DFT results

At the PW91 level, NbN (P63mc) shows a density of states within about 0.2 eV of the Fermi level of 0.307 states/eV per atom and a mean Fermi velocity of 3.148 10⁵ m/s.
According to HSE06@PBE, a free-standing 2D crystal of Hf2ZrS2Se4 (ε_biax = -1% in plane) has a calculated band gap of 1.38 eV.
At the vdW-DF-cx level, Li2ZrWO6 (R3) ((0001)-plane biaxial strain: -1.5%) shows a hole mass (harmonic mean over directions) of 1.998 m_e.
According to HSE06@PBE, ordered Mg0.25Zn0.75O (I-42m) ((100) biaxial strain, ε∥ = +3%, ε⊥ = 0) has a calculated band gap of 2.76 eV. In the lab, Mg0.25Zn0.75O (alloy, P63mc) shows a band gap of 3.83 eV (film, optical absorption).
At the GFN1-xTB (tight binding) level, zinc-blende lead monotelluride shows an energy relative to the rocksalt structure of 266.1 meV/atom.
According to PBEsol, ordered Ge2.5Si0.5N4 (F-43m) ([111] axis strained uniaxially by +1.5%) has an energy relative to the unstrained cell of 3.526 meV/atom and a uniaxial stress, positive in tension of 7.866 GPa.
At the LAK level, ordered InP0.25As0.75 (R3m) ((0001)-plane biaxial strain: +1.5%) shows an energy relative to the unstrained cell of 4.254 meV/atom and a mean in-plane stress, positive in tension of 1.784 GPa.
At the SevenNet-l3i5 (machine-learned potential) level, fcc metallic silver shows a shear modulus (Hill average) of 21.57 GPa, a Young's modulus (Hill average) of 60.08 GPa, an elastic constant C11 of 111.0 GPa, an elastic constant C12 of 84.20 GPa and an elastic constant C44 of 29.69 GPa. Experiment gives it a shear modulus of 27 GPa (isotropic), a Young's modulus of 83 GPa (fcc), a C11 of 124 GPa (single crystal, 300 K), a C12 of 93.7 GPa (single crystal, 300 K, adiabatic) and a C44 of 46 GPa (fcc, single crystal).